We ran r²SCAN on In<sub>2</sub>ZnSiO<sub>4</sub> (space group C2/m) and found that its density of states N(E) averaged over approximately E<sub>F</sub> ± 0.2 eV is 0.023 states/eV per atom.

When beta-Zn2V2O7 (space group C2/m) is calculated with HSE06, the computed E<sub>gap</sub> is 3.47 eV.

We ran PBEsol on In<sub>2</sub>Al<sub>6</sub>Sb<sub>5</sub>As<sub>3</sub> (space group P3m1) (under biaxial strain of -0.5% in the (0001) plane) and found that its volume per atom is 27.9 A^3/atom.

We ran HSE06 on BaCaMg<sub>4</sub>P<sub>4</sub> (space group Cmmm) and found that its volume per atom is 22.7 A^3/atom.

When NbMo<sub>2</sub>SiC<sub>4</sub> (space group P3m1) (P3m1 configuration, 40% heteroatomic pairs) is calculated with HSE06, the computed E<sub>gap</sub> is 0.00 eV.

When C<sub>18</sub>H<sub>10</sub>F<sub>3</sub>NO<sub>6</sub>S<sub>4</sub> (space group P-1) (under 3 GPa pressure) is calculated with rVV10 (remark: without LO-TO splitting), the highest Γ-point phonon frequency is 3167 cm^-1.

When Ni<sub>7</sub>Ag<sub>2</sub> (space group P-62m) is calculated with HSE06 (remark: doubtful: the cell isn't fully relaxed), the computed E<sub>gap</sub> is 0.00 eV.

We ran HSE12s on Ni (space group R-3m) and found that its density of states N(E) averaged over approximately E<sub>F</sub> ± 0.2 eV is 0.251 states/eV per atom, its spin polarization P close to the Fermi level is -7.04 % and its max. atomic spin moment m<sub>s</sub> is 1.238 Bohr magnetons. Experiment gives Ni (Fm-3m) an ordered moment of 0.6 μB (for Ni, reduced to saturation at 0 K).